Calculated properties

[GGA-PBEsol] ordered Mg0.375Cd0.25Zn0.375S (space group Cmm2, No. 35), in the unit cell of Mg3Cd2Zn3Se8: harmonic mean of the directional hole effective masses = 0.453 m0
[GGA-PBE] GaAlN2 (space group P3m1): harmonic mean of the directional hole effective masses = 0.657 m0
[revPBE] BePdF6 (space group R-3), -1.2% biaxial strain in the (0001) plane: harmonic mean of the directional hole effective masses = 3.223 m0
[PBE+D4] MgZn4S5 (space group R3m), -1.5% biaxial strain in the (0001) plane: harmonic mean of the directional hole effective masses = 0.465 m0
[GGA-PBEsol] spinel CdAl2O4, uniaxial [001] strain of -1.6% (remark: doubtful): harmonic mean of the directional hole effective masses = 0.726 m0
[r²SCAN] MgLaYO4 (space group I4mm, No. 107) (remark: doubtful): harmonic mean of the directional hole effective masses = 1.714 m0
[revPBE+D3(BJ)] monoclinic Na2CO3, biaxially strained by +3.6% in the (100) plane: harmonic mean of the directional hole effective masses = 3.040 m0, E(ε) − E(0) = 9.246 meV/atom, average in-plane normal stress (+ tensile, − compressive) = 3.372 GPa
[LDA] ZrHf3O8 (space group P2/m): harmonic mean of the directional hole effective masses = 1.910 m0, arithmetic mean of the Voigt and Reuss shear moduli = 105.6 GPa, polycrystalline Young's modulus (Hill) = 276.1 GPa, Poisson's ratio (Voigt–Reuss–Hill average) = 0.307, polycrystalline P-wave velocity = 6.651 km s⁻¹
[revPBE] Ba2ZrPbO6 (space group P4/mmm, No. 123) (remark: doubtful): harmonic mean of the directional hole effective masses = 1.488 m0
[rev-vdW-DF2] h-BN (space group P63/mmc, No. 194), uniaxial [11-20] strain of +1.6% (remark: doubtful): harmonic mean of the directional hole effective masses = 1.167 m0
[r²SCAN] K2PtF6 (space group P-3m1, No. 164) (remark: doubtful): harmonic mean of the directional hole effective masses = 4.695 m0
[mBJ] CuBiO2 (space group P3m1, No. 156) (remark: doubtful): harmonic mean of the directional hole effective masses = 3.490 m0
[vdW-DF-C09] PbCdSSe (space group R3m, No. 160): harmonic mean of the directional hole effective masses = 0.519 m0, arithmetic mean of the Voigt and Reuss shear moduli = 24.44 GPa, polycrystalline Young's modulus (Hill) = 65.10 GPa, single-crystal elastic constant C11 = 86.87 GPa, single-crystal elastic constant C12 = 51.59 GPa
[mBJ] CdGa2S4 (space group Fd-3m), -1.2% uniaxial strain along [001] (remark: doubtful): harmonic mean of the directional hole effective masses = 0.824 m0; vs experiment: unstrained CdGa2S4 (I-4): hole mass 0.59 m_e (single crystal, 10 K, analysis of measured exciton spectra)
[r2SCAN+D4] rhombohedral perovskite LaGaO3 (remark: doubtful): harmonic mean of the directional hole effective masses = 1.288 m0
[PBE+D3(BJ)] ordered In0.75Ga0.25Se0.75S0.25 (space group P3m1, No. 156), biaxially strained by -1.5% in the (0001) plane: harmonic mean of the directional hole effective masses = 0.235 m0, E(ε) − E(0) = 3.744 meV/atom, average in-plane normal stress (+ tensile, − compressive) = -1.368 GPa
[RPBE] ordered AlP0.75As0.25 (space group Cm, No. 8): harmonic mean of the directional hole effective masses = 0.309 m0
[revPBE+D3] LiBO2 (space group P21/c, No. 14), uniaxial [001] strain of -2.25% (remark: doubtful): harmonic mean of the directional hole effective masses = 2.286 m0
[r²SCAN] LiSbCr4O8 (space group Imm2, No. 44) (remark: doubtful): harmonic mean of the directional hole effective masses = 1.569 m0
[GLLB-SC] ordered Cd0.5Zn0.5S (space group P63mc, No. 186): harmonic mean of the directional hole effective masses = 0.495 m0
[GGA-PBEsol] H4NF (space group P63mc), -1% biaxial strain in the (0001) plane (remark: doubtful): harmonic mean of the directional hole effective masses = 5.656 m0
[optB88-vdW] ScLiH2F2 (space group R3m): harmonic mean of the directional hole effective masses = 1.971 m0
[rev-vdW-DF2] PbSiS4 (space group I-4, No. 82), pressure: 3 GPa: harmonic mean of the directional hole effective masses = 0.557 m0
[SCAN] CdZn5S5Se (space group P3m1, No. 156): harmonic mean of the directional hole effective masses = 0.457 m0